Calculations on O8Sn6Ti in P21/c, monoclinic with r²SCAN yield a net moment of 0.0 μB per atom.

With AMSET without the carriers' screening of phonons (r²SCAN's bands fitted to HSE06's, with spin-orbit coupling), we obtain for ordered Sn0.5Ge0.5S in P21/m, monoclinic a share of polar phonons in the pure crystal's scattering of electrons at 600 K of 97 %, a ratio of the best axis's peak power factor with electrons at 600 K by AMSET to the worst axis's at that doping of 2.6, a peak power factor with electrons at 600 K by AMSET along the best axis of 36.9 μW/(cm K²), a conductivity with 10¹⁹ electrons per cm³ at 600 K by AMSET of 78 S/cm and a mobility with 10¹⁹ electrons per cm³ at 600 K by AMSET of 49 cm²/(V s).

With PBEsol, we obtain for CuSbTeSe in Pnma (temperature: 300) a lattice thermal conductivity along c at 300 K by the Boltzmann equation in PBEsol of 0.49 W/(m K).

With r²SCAN, we obtain for GeNb5SbTi in Pmm2, orthorhombic a density of 8.34 g/cm³, an energy above competing phases of 75 meV/atom, a cohesive energy of 5.75 eV/atom and a states at Fermi level of 1.19 per eV per atom.

Calculations on BiNb6Sn in Pm-3, cubic with r²SCAN, with independent particles yield a film's extinction coefficient k at 365 nm of 3.15 and a film's refractive index n at 365 nm of 2.85.

With r²SCAN, we obtain for AuCuHf2Zr2 in P4/mmm, tetragonal a Young's modulus of 140 GPa.

Calculations on H2SZr in R3m, rhombohedral (non-spin-polarized) with r²SCAN yield a volume of 11 Å³ per atom.

With r²SCAN, we obtain for Al2OsRe2 in I4/mmm, tetragonal a computed band gap of 0.0 eV.

Calculations on MnO4Rh in I41md, tetragonal with r²SCAN+U yield a largest atomic moment of 2.63 μB, a magnetisation of 0.39 T, a size of the spin polarisation at Fermi level of 100 % and a lead of parallel spins over the best other order of 15.4 meV per magnetic atom.

With r²SCAN+rVV10, we obtain for zavaritskite (BiOF) in P4/nmm a lowest optical vibration at Γ of 45 cm⁻¹ and a highest vibration at Γ, with the longitudinal shift of 591 cm⁻¹.

With r²SCANh, we obtain for ilmenite-type LiNbO3 in R-3 a net moment of 0.0 μB per atom.

Experiment gives CW (P-6m2) a volume of 10.32 Å³/atom (diffraction). With PBEsol, we obtain for hexagonal CW in P-6m2, hexagonal a volume of 10 Å³ per atom.

With r²SCAN, we obtain for Al8CdNi6SiTb2 in Cmmm, orthorhombic an energy of formation of -0.6 eV per atom.

With PBEsol with the coupling to phonons, we obtain for PaSn4 in P4/mmm, tetragonal a Sommerfeld coefficient γ of 13.13 mJ/(mol K²).

Calculations on Li2P2Si in Fdd2, orthorhombic (carriers: both) with HSE06 with spin-orbit coupling where it matters, at 300 K yield a density-of-states mass of the electrons in HSE06 of 0.44 mₑ and a density-of-states mass of the holes in HSE06 of 0.74 mₑ.

With r²SCAN, we obtain for Fe2CoAl in Immm a computed band gap of 0.0 eV.